Crystal	Symmetry	System	lab value	Theory	Remark	Result
CaTi(BO3)2	R-3	-	-	r²SCAN	-	mass per unit volume 3.27 g cm⁻³; energy above the lowest-energy combination of other phases 7 meV atom⁻¹; cohesive energy (E$_{coh}$) 6.66 eV per atom
ScTaCN	P4/nmm, No. 129	-	-	r²SCAN	-	G 208 GPa; Young modulus 496 GPa
MgZnO$_2$	Pna2$_1$, No. 33	-	-	DD-RSH-CAM with spin-orbit coupling	-	theoretical smallest vertical gap relative to the band gap E$_g$, both from DD-RSH-CAM 0.00 eV
Na$_8$Ca	I4/mmm, No. 139	-	-	r²SCAN	-	net magnetic moment μ 0.00 μB per atom
Zr$_6$O$_2$N	P$\bar{3}$1m, No. 162	-	-	r²SCAN	-	mean atomic volume 15.9 Å^3/atom
PaCo$_2$	P$\bar{3}$m1, No. 164	-	-	r2SCAN+rVV10	-	mean atomic volume 16.4 Å^3/atom
CuReO4	Cmcm	-	-	r2SCAN+U+rVV10	-	mean atomic volume 13.4 Å^3/atom
Fe$_2$AlB$_2$	P2/m, No. 10	-	-	r²SCAN	-	mass per unit volume 6.01 g cm⁻³; energy above the lowest-energy combination of other phases 10 meV atom⁻¹; cohesive energy (E$_{coh}$) 5.37 eV per atom; N(E$_F$) 0.12 per eV per atom
CdMn2FeTe4	I-42m	-	-	r2SCAN+rVV10	the magnetic order is undecided	net magnetic moment μ 0.00 μB per atom
BiMnSbS4	Cmc21	-	-	HSE06	-	theoretical E$_{gap}$ 1.80 eV
Sn$_7$Nb$_{12}$O$_{44}$	P$\bar{1}$, No. 2	(11$\bar{1}$) facet	-	r²SCAN	-	specific surface energy 1.12 J m-2
β-strontium uranate	-	-	-	HSE06	-	theoretical minimum direct band gap 4.04 eV
δ-molybdenum mononitride	P6$_3$mc, No. 186	-	volume = 10.01 Å³/atom (diffraction)	PBEsol	-	mean atomic volume 9.8 Å^3/atom
Sc$_2$Ge$_2$Te$_5$	P$\bar{3}$m1, No. 164	-	-	r2SCAN+rVV10	-	G 23 GPa; Young modulus 57 GPa
dhcp La	P63/mmc	-	volume = 37.42 Å³/atom (diffraction)	r2SCAN+rVV10	-	mean atomic volume 36.6 Å^3/atom
Li$_2$CoRuSb$_2$	P$\bar{4}$m2, No. 115	-	-	PBEsol	-	bulk elastic modulus 57 GPa
La6PtGa2	P-62m	-	-	r²SCAN	-	mass per unit volume 7.28 g cm⁻³; energy above the lowest-energy combination of other phases 31 meV atom⁻¹; cohesive energy (E$_{coh}$) 4.50 eV per atom; N(E$_F$) 0.67 per eV per atom
AgZn2AlTe4	Pmn21	-	-	r²SCAN	-	mean atomic volume 29.7 Å^3/atom
Fe2Al3Si3	P21/c	-	-	r²SCAN	-	E$_{form}$ -0.21 eV per atom
TaNF2	Pnma	-	-	r2SCAN+rVV10	-	bulk elastic modulus 74 GPa
CaBeSi$_2$S$_6$	P4/nbm, No. 125	-	-	HSE06	-	theoretical minimum direct band gap 3.71 eV
Pt$_4$AgAu	P3m1, No. 156	-	-	r²SCAN	-	mean atomic volume 15.9 Å^3/atom
MgCdFe$_{15}$Ge$_7$O$_{32}$	R3m, No. 160	-	-	r2SCAN+U	-	mass per unit volume 5.46 g cm⁻³; energy above the lowest-energy combination of other phases 21 meV atom⁻¹
Ge$_2$VO$_6$	C2/c, No. 15	-	-	r2SCAN+U	-	mass per unit volume 4.28 g cm⁻³; energy above the lowest-energy combination of other phases 97 meV atom⁻¹
Pd4Al	I4/m	-	-	r²SCAN	-	mass per unit volume 10.29 g cm⁻³; energy above the lowest-energy combination of other phases 27 meV atom⁻¹; cohesive energy (E$_{coh}$) 4.51 eV per atom; N(E$_F$) 0.41 per eV per atom
orthorhombic InS	Pnnm	-	-	r2SCAN+rVV10	-	G 22 GPa; Young modulus 54 GPa
CsTi$_{15}$B$_{24}$Sb$_6$	P$\bar{3}$1m, No. 162	-	-	r2SCAN+rVV10	-	net magnetic moment μ 0.00 μB per atom
Mg$_4$TiN$_4$	P$\bar{1}$, No. 2	-	-	G₀W₀@r2SCAN	-	onset energy of fast electron-initiated impact ionization (G0W0) 6.9 eV; onset of fast hole impact ionization (II) in one-shot GW 12.3 eV; G0W0 quasiparticle lifetime of electrons 15 eV above the conduction band minimum 0.75 fs; theoretical E$_g$ (G0W0, as used in the ionization rates) 3.06 eV
Co$_{21}$Ge$_2$C$_6$	Fm$\bar{3}$m, No. 225	-	-	PBEsol	-	E$_{form}$ -0.03 eV per atom
Mg$_{11}$Zn$_4$ScS$_{16}$	I4/mmm, No. 139	-	-	PBEsol	-	theoretical E$_{gap}$ 0.00 eV
Ba$_9$Ni$_4$Sn$_5$O$_{27}$	Cm, No. 8	-	-	r²SCAN	-	E$_{form}$ -2.20 eV per atom
CaZrN$_2$	R$\bar{3}$m, No. 166	-	-	r²SCAN	-	mean atomic volume 13.3 Å^3/atom